Computed values

[GGA-PBEsol] indium gallium aluminum antimonide (InGaAl₄Sb₆) [Pm], neutral antisite Ga on the Sb sublattice (Ga_Sb) (site 4 of 6), 48-atom cell, from the pure elements (remark: doubtful): defect formation energy = 1.77 eV
[HSE06] cesium palladium sulfide (Cs₂Pd₃S₄) [Fmmm], (110) facet, 5.4 Å film (remark: doubtful: it includes the strain energy of another functional's geometry): surface energy γ = 0.64 J m⁻²
[HSE06+D3(BJ)] Sb4AsTe7 [P-3m1], P substituting for As, 1 in 4: substitution energy = 0.52 eV
[GGA-PBEsol] SrO₄Cl₂, neutral O vacancy (V_O) in a sheet, 28-atom cell (remark: doubtful): electron affinity = 2.35 eV
[LDA] In₅NP₄ [I-4], neutral In vacancy (V_In) (next to 1 N), 30-atom cell (remark: doubtful): total spin moment per cell = 0.000 μB, largest local magnetic moment (spin contribution) = 0.000 μB
[MS-B86bl] Nb6C3N [R3]: density of electronic states g(E) within roughly 0.4 eV on either side of the Fermi level = 0.433 states/eV per atom
[HSE06] ordered CdS₀.₄Te₀.₆(100) slab [Imm2], 6.6 Å film: electron affinity = 3.61 eV
[PBEsol+DMFT] cobalt germanide (CoGe₂) [Fm-3m]: largest lasting magnetic moment of any d shell in the paramagnetic regime = 0.075 μB, highest instantaneous on-site magnetic moment of the d electrons = 1.331 μB, quasiparticle mass enhancement factor m*/mb = 1.182
[GGA-PBEsol] Hf₂Fe₂Ir₄Co₃NiGa₄ [Fmm2]: average distance from Ni to its 13 nearest neighbors = 2.721 Å
[r2SCAN+rVV10] ordered Sr₀.₇₅Ca₀.₂₅FeO₃ [Amm2], neutral O vacancy (V_O) (site 5 of 5), 40-atom cell, from the pure elements (remark: doubtful: it includes the strain energy of another functional's geometry): defect formation energy = 1.93 eV
[HSE06] ordered ZnSe₀.₂₅Te₀.₇₅ [Pmm2], neutral Te vacancy (V_Te) (site 2 of 2), 32-atom cell: computed widest band gap in the vicinity of the Fermi level = 2.194 eV, computed electronic gap between occupied and empty levels = 2.194 eV
[mBEEF] Mg-La-Pd compound Mg₁₀LaPd₂ [P-1], neutral Mg vacancy (V_Mg) (8-fold site), 26-atom cell, from the pure elements (remark: doubtful: it includes the strain energy of another functional's geometry): defect formation energy = 0.71 eV
[SevenNet-l3i5 (machine-learned potential)] fluorite-type PtSn₂, substitutional Au on the Pt site (Au_Pt), 1 in 8: substitution energy = 1.02 eV
[GGA-PBEsol] YTi2Pd9 [P4/mmm], neutral Y-on-Pd antisite (site 3 of 4), 24-atom cell: density of electronic states g(E) within roughly 0.4 eV on either side of the Fermi level = 0.452 states/eV per atom
[HSE06] titanium tantalum aluminum carbide (Ti₆TaAlC₄) [P-6m2], neutral interstitial H atom (Hᵢ), 48-atom cell: density of electronic states g(E) within roughly 0.4 eV on either side of the Fermi level = 0.346 states/eV per atom
[SCAN+rVV10] Bi₃InSb₂Te₉, substitutional Sn on the Sb site (Sn_Sb) (site 2 of 2) in a sheet, 1 in 4: computed widest band gap in the vicinity of the Fermi level = 0.535 eV, computed electronic gap between occupied and empty levels = 0.000 eV
[HSE06] ferroelectric LiTaO₃, substitutional Te on the Ta site (Te_Ta), 25% Te (remark: doubtful: the cell isn't fully relaxed): computed widest band gap in the vicinity of the Fermi level = 2.628 eV, computed electronic gap between occupied and empty levels = 0.659 eV, total spin moment per cell = 1 μB, largest local magnetic moment (spin contribution) = 0.173 μB; vs measured: undoped LiTaO3 (R3c): band gap 4.53 eV (powder, diffuse reflectance)
[HSE06] lanthanum iron germanide (LaFe₃Ge₂) [P6₃/mmc]: density of electronic states g(E) within roughly 0.4 eV on either side of the Fermi level = 0.403 states/eV per atom, spin polarization P close to the Fermi level = -15.03 %, largest local magnetic moment (spin contribution) = 2.964 μB
[r²SCAN] Cu3AuIn5Sn3 [Cm]: average distance from Au to its 8 nearest neighbors = 2.846 Å, average distance from Cu to its 8 nearest neighbors = 2.755 Å
[HISS] PrBi₂O₄I [P4/mmm]: largest local magnetic moment (spin contribution) = 1.924 μB
[LDA] In₅N₄P(11-20) slab [R3m], 7.2 Å film: ionisation energy = 5.28 eV
[r²SCAN] Ti-Au-In compound Ti₄AuIn₃ [P4/mmm], (110) facet, 10.4 Å film: surface energy γ = 1.40 J m⁻²
[vdW-DF-cx] Mg-Ir-Cu-In compound Mg₃Ir₂CuIn₃ [P-62m]: computed energy gap = 0.00 eV
[GGA-PBEsol] Ca-Rh-Zn compound Ca₂Rh₃Zn [R-3m], neutral antisite Zn on the Rh sublattice (Zn_Rh), 24-atom cell, from the pure elements: defect formation energy = -0.29 eV